DFT results

crystal, space group, system, method, remark, result, expt.
PtLa4, I4/m, -, SOGGA, -, average DOS within approximately ±0.4 eV of the Fermi level 1.227 states/eV per atom, -
CdS, R3m, "Se substitutional on S (Se(S)) (site 3 of 3), 1 of 12 replaced", DFT-LDA, doubtful: it includes the strain energy of another functional's geometry, substitution energy 0.34 eV, -
CuNi2Ru, P-6m2, "neutral vacancy on the Ru sublattice (V(Ru)), 36-atom supercell", HSE06 hybrid DFT, -, average DOS within approximately ±0.4 eV of the Fermi level 0.645 states/eV per atom, -
Cd4SiGeSe8, Amm2, -, r2SCAN meta-GGA, -, crystal density 4.923 g/cm^3; mean nearest-neighbor separation 2.420 Å; unit cell dimension a 8.735 Å; cell parameter along the b axis 8.735 Å; lattice parameter c 10.45 Å; average nearest-neighbor distance around Ge (CN = 4) 2.366 Å, -
YNi2SiP, I4mm, "(100) surface, 7.7 Å film", MS-B86bl, -, average DOS within approximately ±0.2 eV of the Fermi level 0.624 states/eV per atom, -
Zn8Pt2Mn (010) surface, Immm, film 3.5 angstroms in thickness, r2SCAN meta-GGA, not the ground state, workfunction 4.23 eV, -
Ag6RbCsTe4, C2/m, -, DFT (PBEsol), -, B0 12 GPa, -
VRu4Si3, P4/mmm, "neutral Ru-on-V antisite, 32-atom cell, from the pure elements", DFT (PBEsol), -, E_f 2.23 eV, -
rock-salt PbTe, Fm-3m, "S substitutional on Te (S(Te)), 1 of 16 replaced", DFT (PBEsol), -, substitution energy -0.09 eV, -
inverse spinel Mg2TiO4, Imma, -, r2SCANh, -, calculated widest band gap in the vicinity of the Fermi level 3.992 eV; calculated HOMO-LUMO gap 3.992 eV, -
AlGa3In4As8, Pm, "neutral vacancy on the In sublattice (V(In)) (site 1 of 4), 32-atom supercell", DFT (PBEsol), -, calculated HOMO-LUMO gap 0.000 eV, -
Ti2FeIr2PdAl2, P-4m2, "In substituting for Ir (8-fold site), 1 in 8", SevenNet-0 (machine-learned potential), -, substitution energy 2.84 eV, -
GdMg3 (110) surface, Fm-3m, film 5.1 angstroms in thickness, PBEsol+U, not the ground state; doubtful: it includes the strain energy of another functional's geometry, surface energy 0.88 J/m^2, -
InAu2Mg3 (101) surface, P4/mmm, film 9.5 angstroms in thickness, r2SCAN+D4, doubtful, average DOS within approximately ±0.2 eV of the Fermi level 0.310 states/eV per atom, -
Bi3Sb3S4Te5, P1, -, PET-OMAD-S+D3(BJ) (machine-learned potential), -, formation energy per atom -0.25 eV/atom, -
Al3Rh2 (0001) surface, P-3m1, film 10.2 angstroms in thickness, HSE06 hybrid DFT, -, calculated electronic band gap 0.00 eV, -
Ga7InBa2, P-4m2, "neutral antisite Ba on the Ga sublattice (Ba(Ga)) (site 2 of 5), vs. pure elements, 30 atoms/cell", DFT (PBEsol), -, E_f 1.62 eV, -
Ca5Sr3, Cmmm, "Na substitutional on Ca (Na(Ca)) (site 2 of 3), 1 of 20 replaced", HSE06 hybrid DFT, -, average DOS within approximately ±0.4 eV of the Fermi level 0.933 states/eV per atom, -
MoTa3Si2C6, P3m1, "neutral antisite Si on the Mo sublattice (Si(Mo)), vs. pure elements, 48 atoms/cell", DFT (PBEsol), -, E_f -0.47 eV, -
DySe, Fm-3m, -, PBEsol+SOC, -, average DOS within approximately ±0.2 eV of the Fermi level 3.353 states/eV per atom; maximum spin magnetic moment on a single atom 4.319 μB; maximum magnitude of the site-projected orbital moment 3.087 μB, -
Ta2SiGe3, Amm2, -, HSE06 hybrid DFT, -, formation energy per atom -0.27 eV/atom, -
V2O3 (100) surface, C2/m, film 5.0 angstroms in thickness, HSE06 hybrid DFT, -, calculated electronic band gap 0.00 eV, bulk V2O3 (C2/c): band gap = 0.6 eV (at an unstated temperature)
AlV2N (11-20) surface, P6_3/mmc, film 7.1 angstroms in thickness, HSE06 hybrid DFT, -, workfunction 3.74 eV, -
Ba4Ta2O9, P63/m, "Ru substituting for Ta, 1 in 4", r2SCAN meta-GGA, -, calculated widest band gap in the vicinity of the Fermi level 1.585 eV; calculated HOMO-LUMO gap 1.559 eV, -